First-principles data

r²SCAN+D4 predicts that Bi<sub>2</sub>PtO<sub>4</sub> [Cmce, No. 64] has a V/N of 16.6 A^3/atom.
r2SCAN gives BeSnO3 [R-3c] a net spin moment of 0.00 Bohr magnetons per atom.
optB86b-vdW predicts that 2H-WSeS [P63mc] has a calculated band gap of 0.92 eV. In experiments on WSeS (P3m1), the optical gap is 1.89 eV (film, 1 layer, 4 K, reflectance contrast and photoluminescence).
r²SCANh predicts that zinc-blende GaN [F-43m, No. 216] has an enthalpy of formation of -0.67 eV/atom. Experimentally, GaN (P63mc) has a formation enthalpy of -160 kJ/mol (298 K, thermochemical tables).
r2SCAN gives La4ZrN5 [I4] a shear modulus of 70 GPa and a Young's modulus of 177 GPa.
r2SCAN predicts that Sc<sub>2</sub>Ta<sub>4</sub>Al<sub>7</sub> [R-3m, No. 166] has a V/N of 17.0 A^3/atom.
rev-vdW-DF2 gives Ta<sub>2</sub>CTe<sub>2</sub> [P-3c1, No. 165] a net spin moment of 0.00 Bohr magnetons per atom.
r2SCAN predicts that W2Re3 [P42/mnm] has a shear modulus of 141 GPa and a Young's modulus of 373 GPa.
r2SCAN gives Ni<sub>2</sub>CuZn<sub>4</sub> [I4/mmm, No. 139] a maximum local magnetic moment of 0.15 Bohr magnetons, a magnetisation μ<sub>0M</sub> of 0.04 T and a magnitude of the spin polarization at the Fermi level of 4 %.
r2SCAN gives ordered Ta<sub>0.5</sub>Nb<sub>0.5</sub>C [P4/nmm, No. 129] a shear modulus of 224 GPa and a Young's modulus of 547 GPa.
r²SCAN+U gives a neutral V vacancy in CaVO2 [I41/amd] a change in net magnetic moment per vacancy of 5 Bohr magnetons.
r2SCAN gives Ca<sub>3</sub>Co<sub>4</sub>Si<sub>4</sub> [I-43m, No. 217] a bulk modulus K of 113 GPa.
r2SCAN predicts that RbMgP [P4/nmm, No. 129] has a net spin moment of 0.00 Bohr magnetons per atom.
r2SCAN predicts that the (111) surface of Heusler Rh2MnSn [Fm-3m] has a surface formation energy of 1.80 J m⁻².
HSE06 gives WO<sub>3</sub> [P-3, No. 147] a calculated smallest direct band-gap energy E<sub>g</sub>,dir of 3.79 eV. As measured, WO3 (P21/c) has a smallest direct gap of 3.5 eV (direct optical gap, photoelectrochemical).
HSE06 gives BaSrCaH4F2 [I4mm] a calculated band gap of 2.51 eV.